Calculated properties

formula  space group  system  experimental value  method  remark  theoretical band gap [eV]
cubic Cs2F6FeTl  Fm-3m  -  -  hybrid DFT (HSE06)  -  3.52
rhombohedral AlN3Sc2  R3  -  -  rVV10  -  2.03
orthorhombic Al2GaIn2Sb5  Imm2  -  -  HSE06@PBE  -  1.00
VSe  Cmcm  +3% biaxial strain in the (001) plane  -  DFT (PBEsol)  -  0.27
ZrTiO4  I-4m2  -1.6% biaxial strain in the (001) plane  unstrained ZrTiO4 (alloy, Pbcn): band gap = 3.65 eV (diffuse reflectance at room temperature)  DFT (r2SCAN)  -  2.74
tetragonal AgCsO  I4/mmm  +2% biaxial strain in (001), no Poisson relaxation  -  DFT (PBE)  -  1.37
monoclinic HfS2SeTeZr  Pm  -  -  hybrid DFT (HSE06)  -  0.00
wurtzite SZn  P6_3mc  -  band gap = 3.91 eV (2H, 2 K, gap at Gamma)  DFT (PBE)  -  2.08
tetragonal Se5TaV  I4mm  -  -  vdW-DF-cx  -  0.00
trigonal CdSeTeZn  P3m1  (11-20) biaxial strain, ε = -1%  -  PBEsol+D3(BJ)  -  0.25
AsSbSeTe2  -  2D form  -  RPBE+D3  -  0.73
orthorhombic GaInN2  Pmc2_1  -0.5% [001] uniaxial strain  In0.5Ga0.5N (alloy, wurtzite, P63mc): band gap = 1.75 eV (film, 295 K, optical absorption)  HSE06@PBE  -  1.43
WMoSe4  P-6m2  +1% biaxial strain in the (0001) plane  Mo0.5W0.5Se2 (monolayer, P63/mmc): optical gap = 1.63 eV (monolayer, 12 K, photoluminescence)  HSE06@PBE  -  1.18
Y3Sc2In3N8  Pm  +1.5% uniaxial strain along [010]  -  HSEsol  -  2.22
rhombohedral GaInO3  R3m  -  GaInO3 (β-Ga2O3 type, C2/m): band gap = 3.3 eV (approximate)  DFT (PBEsol)  -  1.35
IPZr  -  2D form, +1% in-plane biaxial strain  -  DFT (PBE)  -  1.72
hexagonal Co6Ge3HfSi3  P-6m2  +1.5% [11-20] uniaxial strain  -  DFT (PBEsol)  -  0.00
YCu2Er  Fm-3m  on the lattice of YCu2In  -  PBE+U  -  0.00
Sr2CuSbO6  Fm-3m  +1% uniaxial strain along [001]  -  DFT (PBEsol)  -  0.00
rhombohedral Bi2MgO6Ti  R3  (0001) biaxial strain, ε = +1.6%  -  DFT-LDA  -  2.50
ZrTlAlAs2  P-4m2  on the lattice of TiTlAlAs2  -  DFT (PBE)  -  0.00
hexagonal S2V  P6_3/mmc  -  -  PBE+D3(BJ)  -  0.00
orthorhombic GeO4Sn  Cmmm  (001) biaxial strain, ε = -1%  -  PBE0@PBE  -  3.61
trigonal C5PbSi5Sn  P3m1  -  -  TPSS  -  0.00
naquite (FeSi)  -  at p = 2 GPa  FeSi (B20 (ε), P213) at ambient pressure: band gap = 0.05 eV  hybrid DFT (HSE06)  doubtful: the step to a band edge, which was taken from another method's bands, may not hold here  1.41
CaAl2HfO6  R32  at 3 GPa  -  DFT (PBEsol)  -  3.89
rock-salt CsH  -  -  band gap = 4.4 eV (at zero pressure)  DFT (r2SCAN)  -  2.67
trigonal MoSeTe  P3m1  (0001) biaxial strain, ε = -0.75%  -  PBE0@PBE  -  1.42
wurtzite AlN  P6_3mc  -  band gap = 6.2 eV (2H, 300 K)  DFT (r2SCAN)  -  4.91
monoclinic AlInN10Sc8  P2/m  +4.5% biaxial strain in (001), no Poisson relaxation  -  DFT-LDA  -  0.22
trigonal La2O2Se  P-3m1  +1% biaxial strain in (10-10), no Poisson relaxation  -  HSE06@PBE  -  3.43
B20 RuSi  -  +1.5% biaxial strain in (001), no Poisson relaxation  unstrained RuSi (P213): band gap = 0.26 eV (electrical transport)  GW (G0W0 from PBE)  doubtful: the step to a band edge, which was taken from another method's bands, may not hold here  0.30